perovskite-type RbNbO3 (space group Amm2, #38) by DFT-LDA -> average volume per atom 13 Å³/atom; vs lab value: volume = 13.63 Å³/atom (300 K, diffraction)
Hf3NbO8 (space group I-42m, #121) by revPBE -> average volume per atom 11 Å³/atom
Ge2Sb2Te5 (space group Cm, #8), -3% uniaxial strain along [001] by r²SCAN -> average volume per atom 31 Å³/atom
Au4PbGeP4 (space group Amm2, #38), +1.5% biaxial strain in the (010) plane by PET-OMat-S (machine-learned potential) -> average volume per atom 21 Å³/atom
TaNb2ReS8 (space group P2/m, #10) by r2SCAN+D3(BJ) -> average volume per atom 19 Å³/atom
Au2Ga (space group I4/mmm, #139) by rev-vdW-DF2 -> average volume per atom 17 Å³/atom; vs lab value: Au2Ga (Cmc21): volume = 16.81 Å³/atom (diffraction)
In3GaAs2Sb2 (space group P-4m2), -0.75% biaxial strain in the (001) plane by PET-OMAD-S (machine-learned potential) -> average volume per atom 30 Å³/atom
SrMgNb2O6 (space group P4/mmm, #123) by MACE-MPA-0 (machine-learned potential) -> average volume per atom 13 Å³/atom
MgGeN2 (space group P3m1, #156) by PBE+D3(BJ) -> average volume per atom 12 Å³/atom
KLuS2 (space group R-3m, #166), at 1 GPa by GGA-PBEsol -> average volume per atom 24 Å³/atom; vs lab value: KLuS2 (R-3m) at ambient pressure: volume = 24.61 Å³/atom (301 K, diffraction)
Co2NiSi6 (space group I4/mmm, #139), +2.4% biaxial strain in the (001) plane by r²SCAN -> average volume per atom 13 Å³/atom
La2TiFeO6 (space group R-3, #148), +1% biaxial strain in the (0001) plane by SevenNet-l3i5 (machine-learned potential) -> average volume per atom 13 Å³/atom
Ta3SbO10 (space group Pm, #6), +1.5% uniaxial strain along [010] by PET-OMat-S+D3(BJ) (machine-learned potential) -> average volume per atom 14 Å³/atom
PbCdSSe (space group P3m1, #156) by GGA-PBE -> average volume per atom 33 Å³/atom
ordered Ge0.375Si0.625 (space group Cm, #8), at 6 GPa by SevenNet-l3i5 (machine-learned potential) -> average volume per atom 20 Å³/atom
LuAgSe2 (space group P212121), +1.2% uniaxial strain along [100] by r²SCAN -> average volume per atom 24 Å³/atom